First-principles data

Mn₂FeCo₃Si₆ (C2/m) was studied in optPBE-vdW, where its calculated bandgap equals 0.0 eV.
ZrNb₅N₆ (P-6m2) was studied in PBEsol, where its enthalpy of formation equals -1.4 eV/atom.
ZrNi₆Al (P4/mmm) (ε_biax = -1.5% in the (110) plane) was studied in PBEsol, where its cell volume per atom equals 12 Å3/atom.
Within PBEsol, Ca3AuN (Pm-3m) (-2.4% uniaxial strain along [001]) is found to have a cell volume per atom of 21 Å3/atom. Measurements on unstrained Ca3AuN (Pm-3m) find a volume of 22.42 Å³/atom (diffraction).
Within HISS+SOC, VPd₂Au (P4/mmm) (+0.75% uniaxial strain parallel to [100]) is found to have a calculated bandgap of 0.0 eV.
Within r²SCAN, ordered Sn₀.₂₅Si₀.₇₅ (R3m) (ε_biax = -1.6% in the (0001) plane) is found to have a cell volume per atom of 23 Å3/atom.
Within PET-OMAD-S (machine-learned potential), ScPdAs (F-43m) is found to have an enthalpy of formation of -1.1 eV/atom.
Within DD-RSH-CAM, InSbS₃ (C2/m) (ε_biax = -0.5% in the (100) plane) is found to have a calculated direct gap Eg,dir of 2.055 eV.
Within HSE06, KCdBiCl₆ (P312) is found to have an enthalpy of formation of -1.4 eV/atom.
PdPtNi₂Ge₂ (P4mm) was studied in PBEsol, where its intrinsic resistivity at 300 K equals 15 micro-ohm cm.
Within HISS, B2 CoFe (Pm-3m) (ε_biax = -1.2% in the (110) plane) is found to have a cell volume per atom of 12 Å3/atom. Experimentally, unstrained CoFe (Pm-3m) has a volume of 11.66 Å³/atom (diffraction).
Al7NAs6 (R3) was studied in r²SCAN, where its electron effective mass equals 0.31 m₀.